Computed values

According to optB88-vdW, Mo3TiC2Sn2 (P3m1) (remark: doubtful: it includes the strain energy of another functional's geometry) has an E_f of -0.22 eV/atom. At the LDA level, Nb2HfC3 (Immm) shows a density of states N(E) averaged over approximately E_F ± 0.2 eV of 0.313 states/eV per atom. According to HSE06, VAu3 (R-3m) has a cell volume per atom of 17.5 Å³ per atom. At the PBEsol level, Na2BaSnBr6 (R3) (remark: without LO-TO splitting) shows a highest Γ-point phonon frequency of 157 cm^-1. According to rVV10, YBiO2I2 (P4mm) has a bulk elastic modulus of 37 GPa. At the mBEEF level, Ca3La3AlGa2Si3 (C2) (remark: doubtful: it includes the strain energy of another functional's geometry) shows an E_f of -0.61 eV/atom. According to rVV10, FeC4O4 (Ibam) has a maximum phonon frequency at Γ (simulation cell) of 2088 cm^-1. According to HSE06, Ni4In7Sn (P-43m) (remark: doubtful) has a density of states N(E) averaged over approximately E_F ± 0.4 eV of 0.368 states/eV per atom and an alloy formation enthalpy from the Fm-3m parent compounds NiSn2 and NiIn2 of -7.315 meV atom⁻¹. At the HSE06 level, NaNbO3 (P4mm) shows a computed E_g (direct) of 4.031 eV. Experimentally, NaNbO3 (Pbcm) has a smallest direct gap of 4.45 eV (295 K, spectroscopic ellipsometry). According to M06-SX, AgCNS (Pnnm) has a computed E_g (direct) of 3.638 eV. At the PBEsol level, L12 TiAl3 (Pm-3m) (-0.5% biaxial strain in the (001) plane) shows a wavenumber of the lowest-lying optical phonon at the Brillouin zone centre (negative if imaginary) of 262.3 cm^-1. According to HISS, MnGaSi (I4/mmm) ((001) in-plane biaxial strain of -1%) has a computed energy gap of 0.00 eV.